Within HSE, Ga4P3As (R3m) is found to have a computed smallest direct gap of 2.130 eV and a hole mass (harmonic mean over directions) of 0.222 m_e.
C₅H₁₂Cl₂N₄OZn (P1̄, #2) was studied in HSE06+D3(BJ), where its computed smallest direct gap equals 5.886 eV.
ordered RbK₀.₅Na₀.₅CuSb (Pm, #6) (using the Rb₂KNaCu₂As₂ cell parameters) was studied in HSE, where its computed smallest direct gap equals 1.946 eV.
C10H10Cl2HgN6O2 (P-1) (at 1 GPa) was studied in DD-RSH-CAM, where its computed smallest direct gap equals 5.536 eV.
Tl₂AuI₃Br₂ (P1̄, #2) was studied in GGA-PBEsol, where its computed smallest direct gap equals 0.345 eV.
Within HSE06+D3(BJ), SnZr2S3Se3 (R3) is found to have a computed smallest direct gap of 1.591 eV and a median energy of the optical transitions of 4.506 eV.
Ag₂CdSiSe₃Te (Cm, #8) (under 0.5 GPa) was studied in r²SCAN, where its computed smallest direct gap equals 0.733 eV.
C₁₀H₉BrN₂O (P1̄, #2) was studied in HSE06+D3, where its computed smallest direct gap equals 4.075 eV.
HfS2 (R-3m) was studied in HSE, where its computed smallest direct gap equals 2.728 eV.
Within r²SCAN, Pb₃ZnS₂Se₂ (P3m1, #156) is found to have a computed smallest direct gap of 1.868 eV.
Within PBEsol0, MgLi₂SnS₄ (I4̄2m, #121) is found to have a computed smallest direct gap of 3.960 eV.
LaFCl₂ (P6₃/mmc, #194) was studied in vdW-DF-C09 (remark: doubtful: it relaxed to a cell whose proportions differ from the given one's by over 8%), where its computed smallest direct gap equals 4.098 eV.
C₆H₁₁NO₅ (P1, #1) ([010] axis strained uniaxially by +0.5%) was studied in MS-PBEl, where its computed smallest direct gap equals 5.497 eV.
C26H16 (P-1) was studied in SCC-DFTB+LJ (tight binding), where its computed smallest direct gap equals 0.894 eV. Experimentally, it has an optical gap of 1.4 eV (lowest singlet exciton).
Within GGA-PBEsol, PbSiO4 (F-43m) is found to have a computed smallest direct gap of 0.997 eV.
Within sX-LDA, Cs2SiF6 (Fm-3m) (-1% biaxial strain in the (111) plane) is found to have a computed smallest direct gap of 9.359 eV.
ZnSiSbP (I2₁2₁2₁, #24) (using the ZnSiSbAs cell parameters) was studied in r2SCAN0, where its computed smallest direct gap equals 1.880 eV.
Within GGA-PBEsol, NbV₃O₁₀ (P1, #1) is found to have a computed smallest direct gap of 1.395 eV.
Hg₃Zn₃Se₄Te₂ (P3m1, #156) ([0001] axis strained uniaxially by -3%) was studied in HSE, where its computed smallest direct gap equals 0.628 eV.
Within DD-RSH-CAM, C₁₈H₁₆N₄O₂ (P1̄, #2) is found to have a computed smallest direct gap of 3.702 eV.
Y₃GaO₆ (Cmc2₁, #36) ([100] axis strained uniaxially by +0.8%) was studied in HSE, where its computed smallest direct gap equals 5.543 eV, its energy relative to the unstrained cell equals 0.910 meV/atom and its uniaxial stress, positive in tension equals 1.869 GPa. When unstrained Y3GaO6 (Cmc21) is measured, the band gap is 5.49 eV (powder, UV-visible absorption).
chalcopyrite CuBSe₂ ((001) in-plane biaxial strain of -4.5%) was studied in HSE, where its computed smallest direct gap equals 2.837 eV, its median energy of the optical transitions equals 6.346 eV, its energy relative to the unstrained cell equals 33.40 meV/atom and its mean in-plane stress, positive in tension equals -7.347 GPa.
alpha-GeTe (R3m) (+3% shear strain between [1-100] and [11-20]) was studied in OFR2, where its computed smallest direct gap equals 0.528 eV.
Within vdW-DF-cx, Mg₆SnO₈ (Fm3̄m, #225) is found to have a computed smallest direct gap of 3.613 eV.
Within TASK, cubic NaTaO₃ (Pm3̄m, #221) is found to have a computed smallest direct gap of 4.112 eV. Experiment gives NaTaO3 (perovskite, Pnma) a band gap of 4.0 eV (powder, solid-state synthesis at 850 °C).
Within HSE06+D3(BJ), SnAu2Cl8 (P-1) is found to have a computed smallest direct gap of 1.516 eV.
C₅H₃ClN₂O₂ (P1, #1) (under 4 GPa) was studied in CAM-B3LYP, where its computed smallest direct gap equals 6.479 eV.
InS (Pnnm, #58) (applied [010]–[001] shear of +4.5%) was studied in mBEEF, where its computed smallest direct gap equals 2.118 eV. As measured, unstrained InS (orthorhombic, Pnnm) has a smallest direct gap of 2.58 eV (single crystal, 10 K, optical absorption).
Within r2SCAN+D3(BJ), C₁₀H₄O₂S₄ (P1̄, #2) is found to have a computed smallest direct gap of 1.121 eV.
alpha-Al₄SiC₄ (under 1.5 GPa) was studied in LDA, where its computed smallest direct gap equals 1.935 eV. As measured, Al4SiC4 (hexagonal wurtzite-type Al4SiC4, P63mc) at ambient pressure has a smallest direct gap of 3.2 eV (phase modulated spectroscopic ellipsometry).
Within GGA-PBEsol, InBPSb (P3m1, #156) is found to have a computed smallest direct gap of 0.474 eV.
Within evGW0@PBEsol, ordered Sn₀.₅Si₀.₅N (Ima2, #46) (under 10 GPa) is found to have a computed smallest direct gap of 1.911 eV.